Computed values

Within HSEsol, Mg3ZnO4 (Cmmm) is found to have a calculated VBM–CBM gap of 5.18 eV. ordered Na0.5Li0.5PSe2 (No. 8) was studied in PBEsol+D3, where its calculated VBM–CBM gap equals 0.29 eV. KLiMn3O6 (No. 5) (at a pressure of 12 GPa) was studied in GGA-PBEsol, where its length of lattice vector a equals 5.206 Å, its length of lattice vector b equals 8.259 Å, its lattice parameter c equals 5.491 Å, its calculated density equals 4.489 g cm⁻³ and its avg. NN distance r_NN equals 1.923 Å. Within r²SCAN, BaGe2O5 (No. 2) is found to have an orientationally averaged effective hole mass (harmonic average) of 2.572 m_0. TaNbVN3 (P3m1) (at 8 GPa) was studied in SevenNet-l3i5 (machine-learned potential), where its cell volume per atom equals 9.8 Å³ per atom. Within PET-MAD-S 1.6 (machine-learned potential), AsGa3Sb2 (No. 9) (P1 configuration) is found to have a relative energy vs. Imm2 ordering of -1.444 meV/atom. Within LDA, orthorhombic O3SrZr (No. 62) is found to have a cell volume per atom of 13.4 Å³ per atom. Measurements on it find a volume of 13.79 Å³/atom (diffraction). Co4RuSi10 (No. 12) (at a pressure of 8 GPa) was studied in r²SCAN, where its cell volume per atom equals 12.4 Å³ per atom. KLaMoO4 (No. 107) was studied in GGA-PBE, where its length of lattice vector a equals 3.992 Å, its lattice parameter c equals 12.60 Å, its calculated density equals 5.588 g cm⁻³ and its avg. NN distance r_NN equals 2.128 Å. Within GGA-PBE, ordered In2.5Al0.5N2P (No. 8) (under uniaxial strain of +3.6% in the [100] direction) is found to have a cell volume per atom of 18.2 Å³ per atom. Within GGA-PBE, cotunnite-type BaI2 (remark: without LO-TO splitting) is found to have a highest optical phonon frequency at Γ of 98 cm-1. Ga2BAs3 (P3m1) (+2% biaxial strain in the (0001) plane) was studied in GGA-PBEsol, where its energy difference ΔE with respect to the unstrained lattice equals 8.435 meV/atom and its average in-plane stress (tensile positive) equals 3.306 GPa. Within GGA-PBEsol, GeHgMn2 (No. 47) is found to have a mean density of states in a window of roughly ±0.2 eV centred on E_F of 0.761 states/eV per atom, an average Fermi velocity of 2.834 10⁵ m/s, a spin polarization around the Fermi energy of -31.25 % and a largest local magnetic moment (spin contribution) of 2.996 μ_B. Within GGA-PBEsol, SnSrTi2O6 (Fm-3m) (remark: doubtful) is found to have an orientationally averaged effective hole mass (harmonic average) of 0.681 m_0. Within GGA-PBE, a 2D sheet of Sb2Te3 is found to have an EA of 4.34 eV. K2NbS6Sb (No. 83) (at a pressure of 6 GPa) was studied in GGA-PBE, where its mean density of states in a window of roughly ±0.2 eV centred on E_F equals 0.395 states/eV per atom. Within GGA-PBE, rock-salt InN is found to have a mean density of states in a window of roughly ±0.2 eV centred on E_F of 0.017 states/eV per atom and an energy difference ΔE with respect to the wurtzite phase of 218.4 meV/atom. Within GGA-PBE, AlO3Y (No. 221) (at the lattice parameters of LaAlO3) is found to have an avg. NN distance r_NN of 2.064 Å and an average distance from the Y site to its 12 nearest neighbors of 2.696 Å. Within GGA-PBEsol, Al4PAs3 (Amm2) (+1.8% shear strain between [001] and [010]) (remark: without LO-TO splitting) is found to have a highest optical phonon frequency at Γ of 403 cm-1. AuCu5Sn2 (No. 38) was studied in LDA, where its mean density of states in a window of roughly ±0.2 eV centred on E_F equals 0.247 states/eV per atom. FeB-type HfSi was studied in r²SCAN (remark: doubtful: it includes the strain energy of another functional's geometry), where its heat of formation equals -0.85 eV per atom. Measurements on it find a formation enthalpy of -142 kJ/mol (298 K). Ru5Pt3Ag2 (Cmmm) (-3% uniaxial strain along [100]) was studied in GGA-PBE, where its length of lattice vector a equals 3.759 Å, its length of lattice vector b equals 19.60 Å, its lattice parameter c equals 4.054 Å, its calculated density equals 14.52 g cm⁻³, its avg. NN distance r_NN equals 2.681 Å and its distance from platinum to the closest atom in its first coordination shell equals 2.708 Å. ordered GaSe0.25S0.75 (No. 156) ((0001) biaxial strain, ε = -2.4%) was studied in LDA, where its energy difference ΔE with respect to the unstrained lattice equals 12.13 meV/atom and its average in-plane stress (tensile positive) equals -3.729 GPa. Within HSE06@PBE, ordered In0.5Ga0.25Al0.25As (No. 8) is found to have a calculated VBM–CBM gap of 0.95 eV. Within GGA-PBEsol, CoPtCu (P3m1) (+1.5% biaxial strain in the (0001) plane) is found to have a calculated VBM–CBM gap of 0.00 eV. Within GGA-PBEsol, AgCuSn2 (No. 164) is found to have a cell volume per atom of 20.4 Å³ per atom. Within HSE, O4Pb3Sn (No. 107) (ε_biax = +2.4% in the (001) plane, all other strains zero) is found to have a calculated VBM–CBM gap of 1.77 eV. Within GGA-PBE, HfN3TiZr (No. 156) (under uniaxial strain of +1% in the [0001] direction) is found to have a length of lattice vector a of 3.159 Å, a lattice parameter c of 7.788 Å, a calculated density of 8.871 g cm⁻³, an avg. NN distance r_NN of 2.215 Å, a distance from nitrogen to the closest atom in its first coordination shell of 2.163 Å and a first-shell N bond distance (max.) of 2.313 Å. A 2D sheet of Se4SnV was studied in PET-MAD-S 1.6 (machine-learned potential), where its heat of formation equals -0.50 eV per atom. GeN2Zn (No. 33) (at the lattice parameters of ZnSiN2) was studied in GGA-PBE (remark: without LO-TO splitting), where its highest optical phonon frequency at Γ equals 835 cm-1. Experiment gives unstrained GeN2Zn (Pna21) a highest zone-centre phonon of 785.9 cm⁻¹ (single crystal, polarized micro-Raman). γ-In2S3 (No. 164) was studied in PBE+D3(BJ) (remark: without LO-TO splitting), where its highest optical phonon frequency at Γ equals 291 cm-1. Experiment gives In2S3 (tetragonal defect spinel, I41/amd) a highest zone-centre phonon of 367 cm⁻¹ (Raman scattering). Cd2MgSeTe2 (No. 156) was studied in PET-OMat-S (machine-learned potential), where its modulus of rigidity (Hill average) equals 13.91 GPa, its polycrystalline Young's modulus (Hill) equals 37.04 GPa, its C11 equals 58.96 GPa, its C12 equals 27.39 GPa, its C13 equals 23.45 GPa and its C33 equals 62.40 GPa.